Calculated properties

CaMg(AsO4)(OH) (P212121); a hybrid's calculation of manganese's light (HSE06 ΔSCF on r²SCAN+U's structure, scaled to measurement); Eem(Mn²⁺): 1.44 eV
tetragonal NiCr7N8 (P4/mmm); r²SCAN; density: 6.28 g cm⁻³; decomposition energy ΔEd (compound minus competing phases): 62 meV atom⁻¹; cohesive energy: 4.90 eV atom⁻¹; density of states at the Fermi energy: 0.29 per eV per atom
tetragonal Ba2LaBO5 (I4/mcm), (111) surface plane; r²SCAN; ionization energy: 3.49 eV
monoclinic Co2GeAs3 (P21), (010) surface plane; r²SCAN; specific surface energy: 1.33 J m⁻²
Ga2TeS (Pnnm), (010) surface; r²SCAN+rVV10; ionization energy: 5.46 eV
orthorhombic Rb4Nb19O49 (Immm); r²SCAN; average volume per atom: 15.3 Å³ per atom
ZnP2O6N2H6 (P-3), (01-11) surface; r²SCAN+D4; ionization energy: 7.17 eV
Er2TeSe2 (Immm); r²SCAN+rVV10; density: 6.74 g cm⁻³; decomposition energy ΔEd (compound minus competing phases): 17 meV atom⁻¹
shandite (Ni3Pb2S2); r²SCAN; magnetic moment: 0.00 μB per atom
D024 TiPt3; r²SCAN; density: 17.44 g cm⁻³; decomposition energy ΔEd (compound minus competing phases): -65 meV atom⁻¹; cohesive energy: 6.33 eV atom⁻¹; density of states at the Fermi energy: 0.23 per eV per atom
monoclinic CsSn2Ge3 (C2/m); r²SCAN; E_f: -0.05 eV atom⁻¹
orthorhombic Ag2Al4AsPS4 (Pmc21); r²SCAN; B0: 72 GPa
Sr3Ru3O13 (P-1); r²SCAN; average volume per atom: 14.3 Å³ per atom
hexagonal Cs3Rb2AgP2 (P63/mmc); HSE; calculated smallest direct band-gap energy Eg,dir: 1.14 eV; calculated band gap including spin-orbit coupling: 0.79 eV
monoclinic Li4MgGa2SnO8 (C2/m), (310) surface plane; r²SCAN (remark: may be polar); specific surface energy: 1.61 J m⁻²
Pt6Si2P (I4/mmm); r²SCAN; E_f: -0.61 eV atom⁻¹